When Sr3Ti2O7 (I4/mmm) is measured, the band gap is 3.2 eV (layered perovskite). At the HSE06 level, n = 2 Ruddlesden–Popper Sr3Ti2O7 shows a calculated largest Eg near the Fermi energy of 3.435 eV and a calculated occupied-unoccupied gap of 3.435 eV. At the r²SCAN level, a Rb atom occupying a Cs lattice site (RbCs) in CsF2 in I4/mmm, no. 139 (1/18 substitution) shows a calculated largest Eg near the Fermi energy of 1.952 eV and a calculated occupied-unoccupied gap of 1.952 eV. At the DD-r²SCANH level, Ti substituting for Sn in AgBiSnS4 in Imma (1 in 4) shows a calculated largest Eg near the Fermi energy of 0.778 eV and a calculated occupied-unoccupied gap of 0.778 eV. According to BEEF-vdW, a Lu atom occupying a Hf lattice site (LuHf) (site 1 of 2) in Hf4ZrS10 in P-3m1, no. 164 (1/12 substitution) has a calculated largest Eg near the Fermi energy of 0.565 eV and a calculated occupied-unoccupied gap of 0.000 eV. At the HSE06 level, an O atom occupying a N lattice site (ON) (site 2 of 4) in Ga5Al2N7 in Imm2, no. 44 (14.3% O-doped) shows a calculated largest Eg near the Fermi energy of 2.130 eV and a calculated occupied-unoccupied gap of 0.000 eV. At the r²SCAN level, a Br atom occupying an I lattice site (BrI) (site 2 of 2) in InSnI3 in Cmcm, no. 63 (1/18 substitution) shows a calculated largest Eg near the Fermi energy of 1.809 eV and a calculated occupied-unoccupied gap of 1.809 eV. When Mg0.25Zn0.75O (alloy, wurtzite, P63mc) is measured, the band gap is 3.8 eV (film, 300 K, optical absorption). At the HSE06 level, a S atom occupying an O lattice site (SO) (site 3 of 4) in MgZn3O4 in Pmc2_1, no. 26 (1/16 substitution) shows a calculated largest Eg near the Fermi energy of 2.506 eV and a calculated occupied-unoccupied gap of 2.506 eV. According to HSE06, a Cd atom occupying a Ga lattice site (CdGa) (site 2 of 7) in Ga7AlAs8 in P3m1, no. 156 (1/21 substitution) has a calculated largest Eg near the Fermi energy of 1.076 eV and a calculated occupied-unoccupied gap of 0.000 eV. According to PBEsol, a N atom occupying an O lattice site (NO) (site 2 of 7) in BaCoP2O7 in P-1, no. 2 (7.14% N-doped) (remark: doubtful: the moment doesn't fit the electron count, so bands are partly filled on this k-mesh) has a calculated largest Eg near the Fermi energy of 1.426 eV and a calculated occupied-unoccupied gap of 0.000 eV. At the HSE06 level, VNbO4 in Pmma, no. 51 (remark: doubtful) shows a calculated largest Eg near the Fermi energy of 1.290 eV. Experiment gives undoped CuGaS2 (chalcopyrite, I-42d) a band gap of 2.38 eV (298 K). According to LAK, a Se atom occupying a Ga lattice site (SeGa) in chalcopyrite copper thiogallate (25% Se-doped) has a calculated largest Eg near the Fermi energy of 0.963 eV and a calculated occupied-unoccupied gap of 0.000 eV. According to HSE06, a neutral S vacancy (site 4 of 7) in Cd3Zn4S7 in Cm (28-atom cell) has a calculated largest Eg near the Fermi energy of 2.554 eV and a calculated occupied-unoccupied gap of 2.554 eV. At the HSE06 level, Te substituting for S (5-fold site) in CsLiMgS2 in C2/m (1 in 12) shows a calculated largest Eg near the Fermi energy of 3.556 eV and a calculated occupied-unoccupied gap of 3.556 eV. At the HSE06 level, InGa2Al2N5 in Imm2, no. 44 shows a calculated largest Eg near the Fermi energy of 3.028 eV and a calculated occupied-unoccupied gap of 3.028 eV. At the HSE06 level, K substituting for Ba in BaV3O8 in P21/m (1 in 4) shows a calculated largest Eg near the Fermi energy of 1.003 eV, a calculated occupied-unoccupied gap of 0.808 eV, a net spin magnetic moment per cell of 3 μ_B and a largest atomic spin magnetic moment of 0.742 μ_B. Experiment gives undoped Ba2V2O7 (P-1) a band gap of 3.09 eV (powder, UV-visible absorption edge). At the OFR2 level, K substituting for Ba in Ba2V2O7 in C2/m (1 in 6) shows a calculated largest Eg near the Fermi energy of 3.332 eV and a calculated occupied-unoccupied gap of 0.000 eV. According to HSE06, an Au atom occupying a Cu lattice site (AuCu) in MgCu2F8 in I422, no. 97 (1/8 substitution) has a calculated largest Eg near the Fermi energy of 2.668 eV and a calculated occupied-unoccupied gap of 2.668 eV. At the PBEsol level, a neutral Al-on-In antisite defect (AlIn) in In4GaAl3Sb8 in Fmm2, no. 42 (32-atom simulation cell) (remark: doubtful: it relaxed to a cell whose proportions differ from the given one's by over 8%) shows a calculated largest Eg near the Fermi energy of 0.313 eV and a calculated occupied-unoccupied gap of 0.313 eV. When undoped Ba3In2O6 (tetragonal, I4/mmm) is measured, the band gap is 2.8 eV (powder). According to HSE06, a Tl atom occupying an In lattice site (TlIn) in Ba3In2O6 in I4/mmm, no. 139 (1/6 substitution) has a calculated largest Eg near the Fermi energy of 1.568 eV and a calculated occupied-unoccupied gap of 1.568 eV. According to DD-RSH-CAM, RaMnTeO6 in P312, no. 149 has a calculated largest Eg near the Fermi energy of 4.959 eV, a calculated occupied-unoccupied gap of 4.959 eV and a largest atomic spin magnetic moment of 3.041 μ_B. Measurements on undoped HgSe (F-43m) find a band gap of 0.0 eV (zero-gap material). At the r²SCAN+SOC level, a Cu atom occupying a Hg lattice site (CuHg) in cinnabar-type mercury(II) selenide (1/12 substitution) shows a calculated largest Eg near the Fermi energy of 0.758 eV and a calculated occupied-unoccupied gap of 0.000 eV. As measured, PbS (Fm-3m) has a band gap of 0.42 eV (NaCl type, 300 K, direct). At the M06-HF level, galena (PbS) in Fm-3m shows a calculated largest Eg near the Fermi energy of 5.344 eV and a calculated occupied-unoccupied gap of 5.344 eV. At the PBE0 level, LaScNiS3 in P2_1/m, no. 11 shows a calculated largest Eg near the Fermi energy of 0.470 eV and a calculated occupied-unoccupied gap of 0.470 eV. According to r²SCAN+rVV10, Ga4SnSb2Te in I-42m has a calculated largest Eg near the Fermi energy of 0.346 eV and a calculated occupied-unoccupied gap of 0.346 eV.